{"formula": "Al1 Cu1 Te2", "sg": "Pm, no. 6", "case": "under an applied pressure of 1.5 GPa", "xc": "HSE06+D3", "remark": "doubtful; without LO-TO splitting", "highest zone-center phonon frequency [cm⁻¹]": 362}
{"formula": "Ag1 Bi2 In2 Pd1", "sg": "F222, no. 22", "xc": "DFT (PBEsol)", "remark": "without LO-TO splitting", "highest zone-center phonon frequency [cm⁻¹]": 158}
{"formula": "Rh3Ir", "sg": "Pm-3m", "case": "-1.5% uniaxial strain along [001]", "xc": "PET-OMat-S (machine-learned potential)", "remark": "without LO-TO splitting", "highest zone-center phonon frequency [cm⁻¹]": 222}
{"formula": "Ag1 Lu1 S1 Se1", "sg": "R-3m, no. 166", "case": "+3% (11-20) biaxial strain, out-of-plane dimension fixed", "xc": "r2SCAN meta-GGA", "remark": "without LO-TO splitting", "highest zone-center phonon frequency [cm⁻¹]": 282}
{"formula": "ScSb2Se2S2Br", "sg": "C2/m", "xc": "r²SCAN+D3(BJ)", "remark": "without LO-TO splitting", "highest zone-center phonon frequency [cm⁻¹]": 296}
{"formula": "Lu2 O7 Ti2", "sg": "C2/m, no. 12", "case": "+1.5% axial strain in the [001] direction", "xc": "HSE06 hybrid DFT", "remark": "without LO-TO splitting", "highest zone-center phonon frequency [cm⁻¹]": 864}
{"formula": "CdZn3S3Se", "sg": "R3m", "xc": "DFT (PBEsol)", "remark": "without LO-TO splitting", "highest zone-center phonon frequency [cm⁻¹]": 335}
{"formula": "MgSiO3 post-perovskite", "sg": "Cmcm, no. 63", "case": "shear strain of +3.38% between the [010] and [100] directions", "xc": "HSE06 hybrid DFT", "remark": "without LO-TO splitting", "highest zone-center phonon frequency [cm⁻¹]": 840, "experimental value": "unstrained MgSiO3 (R-3): highest zone-centre phonon 802 cm⁻¹ (powder, 293 K, Raman spectroscopy)"}
{"formula": "wurtzite MgTe", "xc": "r2SCAN meta-GGA", "remark": "without LO-TO splitting", "highest zone-center phonon frequency [cm⁻¹]": 267}
{"formula": "Ag1 Pd2 Sb1", "sg": "Fm-3m, no. 225", "xc": "HSE06 hybrid DFT", "remark": "without LO-TO splitting", "highest zone-center phonon frequency [cm⁻¹]": 155}
{"formula": "Pt2 Rh1 Sn2", "sg": "P-3m1, no. 164", "xc": "r2SCAN meta-GGA", "remark": "without LO-TO splitting", "highest zone-center phonon frequency [cm⁻¹]": 195}
{"formula": "Ag2 Cd1 S2 Se2 Sn1", "sg": "Fmm2, no. 42", "xc": "DFT (PBEsol)", "remark": "without LO-TO splitting", "highest zone-center phonon frequency [cm⁻¹]": 308}
{"formula": "Ca1 Mg1 O2", "sg": "R-3m, no. 166", "xc": "r²SCAN+D3(BJ)", "remark": "without LO-TO splitting", "highest zone-center phonon frequency [cm⁻¹]": 537}
{"formula": "Nb1 Sc2 Zn1", "sg": "P4/mmm, no. 123", "case": "biaxially strained by -2.4% in the (100) plane", "xc": "HSE06 hybrid DFT", "remark": "without LO-TO splitting", "highest zone-center phonon frequency [cm⁻¹]": 240}
{"formula": "ordered Al0.4In0.2Ga0.4As", "sg": "Cm, no. 8", "case": "biaxially strained by +2.4% in the (010) plane", "xc": "DFT (PBEsol)", "remark": "without LO-TO splitting", "highest zone-center phonon frequency [cm⁻¹]": 341}
{"formula": "Au2 Ba1 S2 Se2 Sn1", "sg": "C2, no. 5", "xc": "MACE-MPA-0 (machine-learned potential)", "remark": "without LO-TO splitting", "highest zone-center phonon frequency [cm⁻¹]": 309}